Computed values

We ran r2SCAN+rVV10 on a LaRh (001) [Cmcm]/Ba2ZrO4 (001) [I4/mmm] junction and found that its shortest distance across is 2.18 Å and its interface dipole is 2.19 eV.
We ran r2SCAN+rVV10 with HSE06 band edges on a film of Y2MoO6 (100) [C2/c] on cesium sulfide (100) [Pnma] and found that its valence offset (film less substrate) is -1.79 eV and its conduction offset (film less substrate) is -1.67 eV.
We ran r2SCAN+rVV10 with HSE06 band edges on a film of copper germanium sulfide (010) [Cc] on barium zirconate (110) [Pm-3m], fit 2 and found that its valence offset (film less substrate) is 1.78 eV and its conduction offset (film less substrate) is -1.67 eV.
When Cmce KO(110) on P42/mnm NiF2(100) is calculated with r2SCAN+rVV10 with HSE06 band edges, the valence offset (film less substrate) is 2.18 eV and the conduction offset (film less substrate) is 0.429 eV.
When a film of beryllium silicon nitride (010) [Pna21] on HgCdTe2 (100) [P-4m2] [zincblende (110)] is calculated with r2SCAN+rVV10 with HSE06 band edges, the valence offset (film less substrate) is -1.97 eV and the conduction offset (film less substrate) is 4.10 eV.
We ran r2SCAN+rVV10 with HSE06 band edges on a film of ScAlN2 (110) [Pmc21] [wurtzite (10-10)] on mercuric fluoride (110) [Fm-3m], fit 2 and found that its valence offset (film less substrate) is 1.75 eV and its conduction offset (film less substrate) is 3.47 eV.
When a zirconium monosilicide (010) [Cmcm]/rhodium(III) sulfide (100) [Pbcn] junction is calculated with r2SCAN+rVV10, the shortest distance across is 2.24 Å and the interface dipole is -0.425 eV.
When a molybdenum diphosphide (010) [Cmc21]/copper (100) [Fm-3m] junction, fit 4 is calculated with r2SCAN+rVV10, the work of separation is 2.10 J/m², the shortest distance across is 2.14 Å and the contact potential is 0.427 eV.
We ran r2SCAN+rVV10 on MgS (F-43m) and found that its shear modulus is 21 GPa and its Young's modulus is 56 GPa.
We ran r2SCAN+rVV10 on an indium phosphide (110) [F-43m]/indium(I) bromide (010) [Cmcm] junction and found that its work of separation is 0.457 J/m², its shortest distance across is 2.61 Å and its interface dipole is 0.724 eV.
When a silver (100) [Fm-3m]/YAG (100) [Ia-3d] junction, fit 3 is calculated with r2SCAN+rVV10 (remark: this method failed a lab check: work of separation), the work of separation is 0.882 J/m².
We ran r2SCAN+rVV10 with HSE06 band edges on a film of boron suboxide (01-12) [R-3m] on zinc oxide (11-20) [P63mc] and found that its valence offset (film less substrate) is 1.80 eV and its conduction offset (film less substrate) is 2.08 eV.
We ran r2SCAN+rVV10 on a zirconium ditelluride (0001) [P-3m1]/thallium tetrafluoroaluminate (001) [P4/mmm] junction and found that its shortest distance across is 3.61 Å and its interface dipole is 0.0696 eV.
We ran an optimally tuned hybrid with spin-orbit coupling on SrCuSF (P4/nmm) and found that its calculated band gap is 3.45 eV. In experiments on it, the band gap is 3.1 eV.
When Cr3Rh on amorphous SiO2 is calculated with r²SCAN (remark: a learned potential made the glass), the effective work function is 4.27 eV, the work function of the parted electrode is 4.22 eV and the unrelaxed work of separation is 1.31 J/m².
We ran r2SCAN+rVV10 on a tungsten carbide (10-10) [P-6m2]/Ca3PN (110) [Pm-3m] junction (remark: this method failed a lab check: work of separation) and found that its work of separation is 1.41 J/m².
We ran r2SCAN+rVV10 on Im-3m K(111) on P63/mmc V2AlC(0001) and found that its work of separation is 1.10 J/m², its shortest distance across is 3.01 Å and its contact potential is -2.62 eV.
We ran r2SCAN+rVV10 on a zirconium silicon sulfide (001) [P4/nmm]/InSiTe3 (0001) [P-31m] junction (remark: this method failed a lab check: work of separation) and found that its work of separation is 0.324 J/m².
We ran r2SCAN+rVV10 on I-42d AgAlSe2(101) on R3m InSe(0001) and found that its work of separation is 0.217 J/m², its shortest distance across is 2.90 Å and its interface dipole is 0.276 eV.
When the dinickel silicide/boron phosphide (110) metal-semiconductor junction is calculated with r2SCAN with HSE06 band edges (remark: this method failed a lab check: a barrier's change between two contacts on one III–V crystal; this method failed a lab check: a barrier's change between two nitrides or other such compounds on Si or Ge), the electron barrier is 1.27 eV and the hole barrier is 0.681 eV.
We ran r2SCAN+rVV10 on a BaMoO3 (110) [Pm-3m]/Cs2PtC2 (10-10) [P-3m1] junction (remark: this method failed a lab check: work of separation) and found that its work of separation is 0.368 J/m².
We ran r2SCAN+rVV10 on a copper dialuminide (211) [I4/mcm]/nickel monoaluminide (110) [Pm-3m] junction and found that its work of separation is 2.92 J/m², its shortest distance across is 2.36 Å and its contact potential is -0.585 eV.
When a film of antimony telluride (0001) [R-3m] on xenon (111) [Fm-3m] is calculated with r2SCAN+rVV10 with HSE06 band edges, the valence offset (film less substrate) is 3.25 eV and the conduction offset (film less substrate) is -3.51 eV.
We ran r2SCAN+rVV10 on I4/mmm MoSi2(110) on R-3 MgTiO3(0001) and found that its shortest distance across is 2.66 Å and its interface dipole is 0.853 eV.